DFT results

## CaMg2Sb2 (P-3m1)
GGA-PBE results
bulk modulus: 40 GPa

## TiSiO<sub>4</sub> (titanium orthosilicate) (F-43m)
GGA-PBE results
average electron effective mass: 3.76 m0

## Ta2NiO5, sheet
r²SCAN results
computed minimum vertical band gap: 0.605 eV

## B1 barium monoxide
AM05 results
computed minimum vertical band gap: 1.941 eV
experiment: smallest direct gap = 3.98 eV (NaCl type, single crystal, 2 K, direct gap at X point)

## Pb<sub>8</sub>S<sub>3</sub>Se<sub>5</sub> (P2/m)
PET-OMAD-S (machine-learned potential) results
mean atomic volume: 27.4 Å³ per atom

## α-germanium monoselenide, uniaxial [001] strain of +0.75%
GW (G₀W₀@PBE) results
computed minimum vertical band gap: 1.169 eV
experiment: unstrained GeSe (orthorhombic layered, Pnma): smallest direct gap = 1.21 eV (300 K, photoreflectance)

## Sr2PbTiO6 (P4/mmm)
SevenNet-l3i5 (machine-learned potential) results
min. optical phonon freq. at Γ (imag. as negative): -286.1 1/cm

## CaF<sub>2</sub> (calcium fluoride) (Pmc2<sub>1</sub>)
PET-MAD-S 1.6+D3(BJ) (machine-learned potential) results
mean atomic volume: 13.9 Å³ per atom
experiment: CaF2 (Fm-3m): volume = 13.59 Å³/atom (298 K, diffraction)

## Ba<sub>2</sub>WO<sub>5</sub> (Pnma), in the Sr<sub>2</sub>WO<sub>5</sub> lattice
GGA-PBE results
mean NN distance: 2.077 Å
average Ba-site bond length (10 nearest neighbors): 2.782 Å

## TiMoHf<sub>2</sub> (Fm-3m)
GGA-PBE results
E<sub>form</sub>: 0.05 eV atom⁻¹

## CdZnSSe (Pmm2), +1.6% uniaxial strain along [001], other dimensions held
PET-MAD-S 1.6 (machine-learned potential) results
remark: without LO-TO splitting
highest optical phonon frequency at Γ: 270 1/cm

## CsPbClI2 (Pmmm)
PET-OMAD-S (machine-learned potential) results
G<sub>Hill</sub>: 4.37 GPa
Hill Young's modulus E<sub>H</sub>: 12.06 GPa
ν (Hill average): 0.379
longitudinal sound speed in the polycrystalline material: 2.126 km s⁻¹
shear sound speed (polycrystalline): 0.938 km s⁻¹
elastic-constant Debye temperature T<sub>D</sub>: 90.66 K

## Cu<sub>2</sub>PbSnTe<sub>4</sub> (I-4), +2.4% (100) biaxial strain
SevenNet-0 (machine-learned potential) results
mean atomic volume: 33.8 Å³ per atom

## PdMoSe4 (P2/m)
r²SCAN results
near-Fermi-level density of states (DOS, window half-width ≈ 0.2 eV): 0.610 states/eV per atom

## CsGeBrI<sub>2</sub> (P4/mmm)
rev-vdW-DF2 results
average electron effective mass: 0.08 m0

## TiNi (nickel titanium) (P4/nmm), +2% (001) biaxial strain
optB86b-vdW results
total density of states (TDOS) at E<sub>F</sub>: 1.296 states/eV per atom
⟨v<sub>F</sub>⟩: 2.027 10⁵ m/s
E<sub>strain</sub>: 7.116 meV atom⁻¹
mean in-plane stress (negative in compression): 4.163 GPa

## GaAl (C2/m), +3% (001) biaxial strain
MACE-MPA-0 (machine-learned potential) results
mean atomic volume: 17.6 Å³ per atom

## Hf3ZrO8 (I-42m), -1% biaxial strain in the (001) plane
GGA-PBE results
average electron effective mass: 0.92 m0

## LaSc<sub>2</sub>S<sub>4</sub>Cl (P4/mmm)
r²SCAN results
E<sub>form</sub>: -2.22 eV atom⁻¹

## cubic indium(III) phosphide (F-43m)
r²SCAN results
hole effective mass m<sub>h</sub>* harmonically averaged over directions: 0.171 m0
experiment: hole mass = 0.64 m_e

## KBr (potassium bromide) (Fm-3m), in the KCl lattice
SCAN results
computed bandgap energy: 5.56 eV
experiment: unstrained KBr (Fm-3m): band gap = 7.4 eV

## GePb<sub>4</sub>C<sub>5</sub> (R3m)
LDA results
mean atomic volume: 15.7 Å³ per atom

## Tl<sub>3</sub>AsS<sub>3</sub> (R3m), 0.5 GPa
GGA-PBE results
mean atomic volume: 28.2 Å³ per atom
experiment: Tl3AsS3 (R3m) at ambient pressure: volume = 26.41 Å³/atom (diffraction)

## PtGe<sub>3</sub>SSe<sub>3</sub> (R3m)
r²SCAN results
remark: doubtful: it includes the strain energy of another functional's geometry
E<sub>form</sub>: -0.07 eV atom⁻¹